## WMoSe4 (space group Pmma)
r²SCAN+D3(BJ) results
average electron effective mass: 0.66 m₀

## TiSnO₄, (010)-oriented slab, about 10 Å thick ({110} on the underlying tetragonal axes), with Se for the outermost O
revPBE results
near-Fermi-level density of states (DOS, window half-width ≈ 0.2 eV): 0.181 states/eV per atom

## In2AlP3 (space group Cc), (010) surface, 3.5 Å film
r2SCAN meta-GGA results
calculated E_gap: 2.6 eV

## Ga₂Sc₂PN₃ (space group I4/mmm)
WC results
remark: doubtful: it includes the strain energy of another functional's geometry
ΔH_mix relative to GaScN₂ (P4/mmm) and GaScP₂ (P4/mmm): 169.5 meV/atom

## Nb₂CTe (space group Imm2), (100) surface, 9.6 Å film
GGA-PBE results
mean NN distance: 2.315 Å
film thickness measured between the outermost atomic centers: 9.169 Å
shortest nearest-neighbor distance: 1.981 Å

## NiCuAl₃ (space group P3̄m1)
GGA-PBEsol results
V/N: 14 Å3/atom

## Y₃Sc₂InP₆ (space group P3m1), neutral vacancy on the Y sublattice (site 3 of 3), 48-atom cell
DFT-LDA results
near-Fermi-level density of states (DOS, window half-width ≈ 0.4 eV): 0.307 states/eV per atom

## W₂C (ditungsten carbide) (space group Pbcn), (001) surface, 7.8 Å film
GGA-PBEsol results
workfunction: 4.0 eV
measured: W2C (phase not stated): work function 4.58 eV (Richardson value, A = 190 A/cm2K2, thermionic emission)

## Al₃GaP₂As₂ (space group Pm)
GFN1-xTB (tight binding) results
V/N: 22 Å3/atom

## Ru2CoNi3Al6 (space group Cmmm)
GGA-PBE results
remark: without LO-TO splitting
maximum zone-center phonon frequency (no LO-TO splitting): 390 cm^-1

## Mg₂CdZnO₄ (space group P3m1), (112̄0) surface, 8.2 Å film
SevenNet-l3i5 (machine-learned potential) results
surface energy γ: 0.9 J m-2

## NbW2MoSe8 (space group Pmm2), neutral W vacancy (site 2 of 2), 24-atom cell
GGA-PBE results
near-Fermi-level density of states (DOS, window half-width ≈ 0.4 eV): 0.628 states/eV per atom

## SnGe4 (space group C2/m), (100) surface, 12.1 Å film, hydrogen-capped
GGA-PBE results
ionization potential (IP): 4.5 eV

## rutile hafnium oxide (space group P4₂/mnm)
r2SCAN meta-GGA results
V/N: 13 Å3/atom
measured: HfO2 (P21/c): volume 11.53 Å³/atom (diffraction)

## KLiTe (space group P4/nmm), Pb on the Li site, under +1.5% of biaxial strain in the (001) plane, 1 in 8
GGA-PBEsol results
remark: doubtful: the moment doesn't fit the electron count, so bands are partly filled on this k-mesh
total magnetization of the cell: 0.776 μB
largest atomic spin magnetic moment: 0.153 μB

## C (carbon) (space group Fmmm)
rVV10 results
V/N: 9 Å3/atom
measured: volume 8.74 Å³/atom (diffraction)

## Pb₂AlNbO₆ (space group Pm), neutral vacancy on the Pb sublattice, 30-atom cell
r2SCAN meta-GGA results
mean radial displacement of the defect's first coordination shell (positive outward): 0.049 Å
maximum host-atom displacement: 0.749 Å

## In4GaAlAs6 (space group Cm)
HSEsol results
calculated E_gap: 0.4 eV

## 15R-silicon carbide (space group R3m), N on the C site (site 1 of 5), 1 in 20
GGA-PBEsol results
unit cell dimension a: 3.076 Å
lattice parameter c: 37.69 Å
mean dopant-site bond length (CN = 4): 1.915 Å
change in average atomic volume: -0.542 %

## Hf₃CN₂ (space group P3̄m1), Zr on the Hf site (next to 6 N), under +0.8% of biaxial strain in the (0001) plane ({111} on the underlying cubic axes), 8.33% Zr
GGA-PBEsol results
near-Fermi-level density of states (DOS, window half-width ≈ 0.4 eV): 0.275 states/eV per atom

## MgCd₄Se₃Te₂ (space group R3m), (112̄0) surface, 4.4 Å film
GGA-PBEsol results
conduction band minimum below the vacuum level: 3.6 eV

## NiCu₂ (space group I4/mmm), (001) surface, 5.3 Å film
GGA-PBEsol results
workfunction: 4.8 eV

## NaTh₃ (space group Pm3̄m)
GGA-PBEsol results
K_0: 49 GPa

## InGaAl₂P₄ (space group R3m)
GGA-PBEsol results
unit cell dimension a: 3.932 Å
lattice parameter c: 38.61 Å
mass density: 3.493 g cm⁻³
mean NN distance: 2.379 Å
shortest nearest-neighbor distance: 2.352 Å